monoclinic Ag5Cu3 [#10], (001) in-plane biaxial strain of +1.6% by DFT-r2SCAN => unit-cell parameter a 7.049 Å, lattice parameter b 2.870 Å, lattice constant c 7.033 Å, theoretical density 9.905 g/cm³, mean nearest-neighbor separation 2.612 Å, shortest Cu–X distance (X in the first shell) 2.468 Å
BaTiRuO6 [P-31m], at 4.5 GPa by DFT-r2SCAN => unit-cell parameter a 5.247 Å, lattice constant c 10.43 Å, theoretical density 5.107 g/cm³, mean nearest-neighbor separation 1.990 Å, shortest Ru–X distance (X in the first shell) 1.911 Å, longest center-to-vertex distance in the Ru coordination polyhedron 1.911 Å
tetragonal ordered BeSn0.5Ge0.5As2 [#82] by DFT-r2SCAN => unit-cell parameter a 5.512 Å, lattice constant c 11.09 Å, theoretical density 5.019 g/cm³, mean nearest-neighbor separation 2.330 Å
tetragonal K2NaLaF6 [#87], (001) in-plane biaxial strain of -0.75% by DFT-HSE06 => unit-cell parameter a 6.252 Å, lattice constant c 9.187 Å, theoretical density 3.275 g/cm³, mean nearest-neighbor separation 2.393 Å, shortest K–X distance (X in the first shell) 2.766 Å, longest center-to-vertex distance in the K coordination polyhedron 2.766 Å
trigonal TaSi2C3 [#156], at 6 GPa by DFT-r2SCAN => unit-cell parameter a 3.133 Å, lattice constant c 15.94 Å, theoretical density 6.694 g/cm³, mean nearest-neighbor separation 1.923 Å, average of the 4 shortest interatomic distances from the Ta site 2.050 Å
triclinic ordered CoAl0.5In0.5O4 [#2], FM state by DFT-r2SCAN => unit-cell parameter a 4.553 Å, lattice parameter b 5.179 Å, lattice constant c 5.286 Å, theoretical density 5.512 g/cm³, mean nearest-neighbor separation 1.863 Å
Mn3Sn2 [Pnma], -0.75% biaxial strain in the (001) plane by DFT-PBEsol => unit-cell parameter a 7.203 Å, lattice parameter b 5.237 Å, lattice constant c 8.296 Å, theoretical density 8.539 g/cm³, mean nearest-neighbor separation 2.552 Å, shortest Sn–X distance (X in the first shell) 2.572 Å [observed: Mn3Sn2 (Pnma): a = 7.555, b = 5.499, c = 8.584 Å (X-ray powder diffraction, on the paper's own axes)]
URh2Ge2 [P4/nmm] by DFT-PBEsol (remark: not the ground state) => unit-cell parameter a 4.129 Å, lattice constant c 10.01 Å, theoretical density 11.47 g/cm³, mean nearest-neighbor separation 2.555 Å
monoclinic ordered Ta0.25Nb0.75N [#11], at 12 GPa by DFT-r2SCAN (remark: doubtful: the cell's symmetry or starting geometry may have kept it from a lower structure) => unit-cell parameter a 6.223 Å, lattice parameter b 4.316 Å, lattice constant c 6.955 Å, theoretical density 10.29 g/cm³, mean nearest-neighbor separation 2.125 Å, shortest N–X distance (X in the first shell) 2.059 Å
ZnInGaSe3Te [P1], +1.2% uniaxial strain along [100] by DFT-HSE06 => unit-cell parameter a 5.959 Å, lattice parameter b 5.866 Å, lattice constant c 6.889 Å, theoretical density 5.201 g/cm³, mean nearest-neighbor separation 2.489 Å, shortest Se–X distance (X in the first shell) 2.425 Å
hexagonal NaSrSb [#194], uniaxial [1-100] strain of +0.5% by DFT-HSE06 => unit-cell parameter a 5.667 Å, lattice constant c 6.906 Å, theoretical density 4.036 g/cm³, mean nearest-neighbor separation 3.326 Å, shortest Sb–X distance (X in the first shell) 3.263 Å, longest center-to-vertex distance in the Sb coordination polyhedron 3.722 Å
hexagonal Cu2GaFeO4 [#187] by DFT-HSE06 => unit-cell parameter a 3.008 Å, lattice constant c 22.89 Å, theoretical density 5.866 g/cm³, mean nearest-neighbor separation 1.886 Å, shortest Fe–X distance (X in the first shell) 2.022 Å, longest center-to-vertex distance in the Fe coordination polyhedron 2.022 Å
rhombohedral Ni2Se3 [#148] by DFT-r2SCAN => unit-cell parameter a 6.200 Å, lattice constant c 15.63 Å, theoretical density 6.785 g/cm³, mean nearest-neighbor separation 2.406 Å, shortest Se–X distance (X in the first shell) 2.399 Å, longest center-to-vertex distance in the Se coordination polyhedron 2.459 Å
chalcopyrite ZnSnAs2 [I-42d], +0.75% biaxial strain in the (001) plane by DFT-HSE06 => unit-cell parameter a 5.923 Å, lattice constant c 11.70 Å, theoretical density 5.404 g/cm³, mean nearest-neighbor separation 2.523 Å, shortest As–X distance (X in the first shell) 2.491 Å, longest center-to-vertex distance in the As coordination polyhedron 2.620 Å [observed: unstrained ZnSnAs2 (I-42d): density 5.53 g/cm³ (298 K, pycnometry); unstrained ZnSnAs2 (chalcopyrite, I-42d): a = 5.851, c = 11.704 Å (298 K)]
CeY3Rh4P4 [C2], +1% biaxial strain in the (001) plane by DFT-r2SCAN => unit-cell parameter a 5.648 Å, lattice parameter b 14.44 Å, lattice constant c 5.533 Å, theoretical density 6.934 g/cm³, mean nearest-neighbor separation 2.554 Å, shortest Rh–X distance (X in the first shell) 2.324 Å
orthorhombic Pb2ZrSnO6 [#25] by DFT-HSE06 => unit-cell parameter a 4.126 Å, lattice parameter b 5.805 Å, lattice constant c 5.903 Å, theoretical density 8.459 g/cm³, mean nearest-neighbor separation 2.098 Å, shortest Sn–X distance (X in the first shell) 2.010 Å
cubic CrAlF6 [#225] by DFT-HSE06 => unit-cell parameter a 7.406 Å, theoretical density 3.155 g/cm³, mean nearest-neighbor separation 1.814 Å
trigonal CoAu3Sn4 [#164] by DFT-r2SCAN => unit-cell parameter a 4.180 Å, lattice constant c 11.11 Å, theoretical density 11.11 g/cm³, mean nearest-neighbor separation 2.694 Å
monoclinic C4H4O2 [#4], at 2 GPa by HSE06+D3 => unit-cell parameter a 3.600 Å, lattice parameter b 6.809 Å, lattice constant c 7.491 Å, theoretical density 1.558 g/cm³, mean nearest-neighbor separation 1.124 Å, shortest O–X distance (X in the first shell) 1.013 Å [observed: C4H4O2 (P21): a = 3.942, b = 7.11, c = 7.878 Å (single crystal, 298 K, single-crystal X-ray diffraction, on the paper's own axes)]
W2ReSSe5 [Cm] by r²SCAN+D3(BJ) => unit-cell parameter a 5.678 Å, lattice parameter b 9.767 Å, lattice constant c 6.723 Å, theoretical density 9.072 g/cm³, mean nearest-neighbor separation 2.461 Å, β angle of the conventional unit cell 105.6 deg
tetragonal NiZrGeAs [#129] by DFT-PBEsol => unit-cell parameter a 3.715 Å, lattice constant c 9.109 Å, theoretical density 7.859 g/cm³, mean nearest-neighbor separation 2.537 Å, shortest Zr–X distance (X in the first shell) 2.773 Å, longest center-to-vertex distance in the Zr coordination polyhedron 3.010 Å
trigonal ordered W0.5Mo0.5Se1.5Te0.5 [#164] by r²SCAN+rVV10 => unit-cell parameter a 3.366 Å, lattice constant c 26.83 Å, theoretical density 8.131 g/cm³, mean nearest-neighbor separation 2.569 Å
wurtzite InSb [#186] by DFT-r2SCAN => unit-cell parameter a 4.623 Å, lattice constant c 7.609 Å, theoretical density 5.578 g/cm³, mean nearest-neighbor separation 2.836 Å [observed: InSb (F-43m): density 5.76 g/cm³ (solid at its melting point); InSb (P63mc): a = 4.571, c = 7.522 Å (nanostructure, X-ray diffraction)]
Ti2Tl3 [Fdd2] by DFT-r2SCAN => unit-cell parameter a 10.77 Å, lattice parameter b 14.43 Å, lattice constant c 5.531 Å, theoretical density 10.95 g/cm³, mean nearest-neighbor separation 2.919 Å, shortest Tl–X distance (X in the first shell) 2.909 Å